Simulation summary

BaSr2La3Te6 [P-4m2] / r2SCAN+rVV10 / bulk modulus: 47 GPa
cadmium scandium oxide CdSc2O4 [Cmcm, #63] / DFT (r2SCAN) / density: 5.39 g/cm³ / energy above competing phases: 64 meV/atom / cohesive energy: 5.96 eV/atom
Hf3Zr3Mo4N6S8Br4F2 [P3, #143], P incorporated on the S sublattice (PS) / r2SCAN+rVV10, against HSE06's band edges / defect's acceptor level, above the valence-band top: 0.32 eV / defect's deepest level, from the nearer band edge: 0.32 eV / peak energy of the acceptor's emission: 1.67 eV / defect's classical barrier to capture: 4.03 eV
Ba3Sc2O5F2 [I4/mmm, #139] / DFT (r2SCAN) / bulk modulus: 100 GPa
K2ZnB2O5 [C2/c] / DFT (r2SCAN) / volume: 14 Å³/atom
NiAs-type manganese monoantimonide [P63/mmc, #194] / DFT (r2SCAN) / formation energy: -0.2 eV/atom [measured: formation enthalpy -50 kJ/mol (298 K, thermochemical tables)]
indium aluminum nitride InAl4N5 [I-4, #82] / hybrid DFT (HSE06) / bulk modulus in HSE06: 197 GPa / shear modulus in HSE06: 112 GPa / Young's modulus in HSE06: 283 GPa
strontium molybdenum rhenium selenide SrMo4Re2Se8 [P-1, #2], (001) surface plane / DFT (r2SCAN) / surface energy: 0.5 J/m2
intermetallic Zr8ZnAl5 [Cmmm, #65] / DFT (r2SCAN) / formation energy: -0.5 eV/atom
TiGe2Si9N16 [Pm] / DFT (r2SCAN) / formation energy: -1.1 eV/atom
Ge2Si13 [P21/m, #11] / hybrid DFT (HSE06) / calculated least direct gap: 1.26 eV / calculated band gap with spin-orbit coupling: 1.15 eV / density: 2.72 g/cm³ / energy above competing phases: 24 meV/atom
Co8Se3S13 [R3, #146], transition: Curie / r2SCAN linear response / mean-field Curie temperature by linear response: 506 K / Curie-Weiss temperature by linear response: 502 K / magnon bandwidth by linear response: 366 meV / spin-wave stiffness by linear response: 1045 meV Å²